Computed values

monoclinic InGaAlBSb₄ (space group Cm, #8), Si-for-Ga substitution, on 1 of 4 sublattice sites
functional: r²SCAN
DOS within ~0.4 eV of EF: 0.117 states/eV per atom

trigonal BaSr₂Ti₃O₉ (space group P3̄m1, #164), Ni-for-Ti substitution (site 1 of 2), 16.7% Ni-doped
functional: HSEsol
remark: doubtful
computed widest band gap in the vicinity of the Fermi level: 2.021 eV

AlN, +0.75% biaxial strain in the (0001) plane
functional: GGA-PBEsol
lattice parameter along the a axis: 3.138 Å
c-axis lattice parameter: 4.959 Å
measured: unstrained AlN (wurtzite, P63mc): a = 3.111 Å

trigonal WMoSe₃Te (space group P3m1, #156), neutral Te-on-Mo antisite defect, 24 atoms per supercell
functional: PBE+D3(BJ)
average outward breathing displacement of the defect's nearest neighbours: 0.141 Å
maximum host-atom displacement: 0.178 Å

Fe2AsI, Te substituting for As in a sheet, 11.1% Te
functional: GGA-PBE
DOS within ~0.4 eV of EF: 0.712 states/eV per atom
spin polarization P close to the Fermi level: -9.78 %
total spin moment per cell: 47.54 μB
maximum spin magnetic moment on a single atom: 2.621 μB

LiAlO2 (space group P41212), (001) surface, 4.7 Å film
functional: HSE06@PBE
computed bandgap: 5.08 eV

half-Heusler TiPtGe (space group F-43m), (110) surface, 10.6 Å film
functional: GGA-PBE
remark: doubtful: the gap is so narrow that the bands may be crossed or inverted
computed smallest direct gap: 0.065 eV

monoclinic Bi₂Sb₂SeTe₅ (space group Cm, #8)
functional: GGA-PBEsol
min. optical phonon freq. at Γ (imag. as negative): 35.13 cm⁻¹

monoclinic FePtSi₂ (space group P2₁, #4)
functional: SCAN
computed bandgap: 0.00 eV

hexagonal TaGe₂(0001) slab (space group P6₂22, #180), 9.0 Å thick film
functional: GGA-PBEsol
electron work function: 4.40 eV

trigonal PbSi₂ (space group P3m1, #156)
functional: rev-vdW-DF2
computed bandgap: 0.00 eV

monoclinic WMoO₄ (space group Cm, #8), freestanding sheet, 1L
functional: r2SCAN+D3(BJ)
electron affinity χ: 5.49 eV